Calculated properties

C4H4O4 [Pc, #7] by r2SCAN+rVV10 => volume 8.9 Å³/atom [observed: volume 9.67 Å³/atom (180 K, diffraction)]
Ta4Nb2Fe7 [R-3m] by r²SCAN => volume 14.4 Å³/atom
Sc-Mg-Zr compound Sc4Mg5Zr4 [I4/m, #87] by r²SCAN => volume 23.5 Å³/atom
Y-Co-Ga compound Y3Co2Ga [P4/mmm, #123] by r²SCAN => volume 20.8 Å³/atom